C8H10N4O2 (P21/c): theory against experiment

Volume: calculated: r2SCAN+rVV10 8.42 Å³/atom | experiment: 8.92 Å³/atom (133 K, diffraction)